* HfTa2NbO8 in Imm2, +1.6% biaxial strain in the (100) plane: PBE volume 12.5 Å³/atom
* InGa2N3 in P63mc: r2SCAN volume 12.8 Å³/atom
* ordered Cd0.25Zn0.75S in Pm: PBEsol volume 20.6 Å³/atom
* TiFeCoNi in Pmm2: PBEsol volume 11.7 Å³/atom
* RhTaO4 in I41md: r2SCAN volume 11.3 Å³/atom
* CoSO4 in Cmcm: PBEsol+U volume 11.0 Å³/atom [observed: CoSO4 (Pnma): volume = 11.45 Å³/atom (diffraction)]
* NbSi7C8 in P3m1: GFN1-xTB (tight binding) volume 11.6 Å³/atom
* ordered WS1.25Se0.75 in Pm, -0.5% biaxial strain in the (001) plane: PBE+D3(BJ) volume 18.2 Å³/atom
* K2TaNbO6 in P4/mmm, at 8 GPa: PBEsol volume 12.2 Å³/atom
* TiO2-II in Pbcn, +3% biaxial strain in the (010) plane: vdW-DF-cx volume 10.5 Å³/atom [observed: unstrained TiO2 (P42/mnm): volume = 10.40 Å³/atom (diffraction)]
* PtNiGe in I-4m2, -0.75% biaxial strain in the (001) plane: SevenNet-l3i5 (machine-learned potential) volume 15.5 Å³/atom
* Ru: r2SCAN volume 13.5 Å³/atom [observed: volume = 13.55 Å³/atom (diffraction)]
* rutile SnO2 in P42/mnm, +3% biaxial strain in the (001) plane: PBE volume 13.0 Å³/atom [observed: unstrained SnO2 (P42/mnm): volume = 11.92 Å³/atom (diffraction)]
* ordered AlP0.5As0.5 in P-4m2: r2SCAN volume 21.7 Å³/atom
* HfTiNO in R3m: PBE volume 10.9 Å³/atom
* WMn3Zn4 in P4/mmm: MACE-MPA-0 (machine-learned potential) volume 14.0 Å³/atom
* InBNSb in P3m1, +1.5% biaxial strain in the (11-20) plane: PBE volume 18.1 Å³/atom
* ordered CdS0.6Se0.4 in R3m: LDA volume 25.6 Å³/atom
* WGe2SiO8 in Immm, -1.2% biaxial strain in the (001) plane: PBE volume 9.7 Å³/atom
* MgZnO2 in I-42d, -1% biaxial strain in the (100) plane: rigid-ion Morse (force field) volume 11.8 Å³/atom
* WSeS in P-3m1, -1.2% uniaxial strain along [1-100]: PBE+D3(BJ) volume 18.4 Å³/atom
* cubic perovskite PbHfO3: SevenNet-l3i5 (machine-learned potential) volume 14.4 Å³/atom [observed: PbHfO3 (Pbam): volume = 14.10 Å³/atom (100 K, diffraction)]
* cubic perovskite BaGeO3 in Pm-3m, at 4 GPa: LDA volume 11.4 Å³/atom
* Ti2Al3 in R-3m: PET-OMat-S (machine-learned potential) volume 16.6 Å³/atom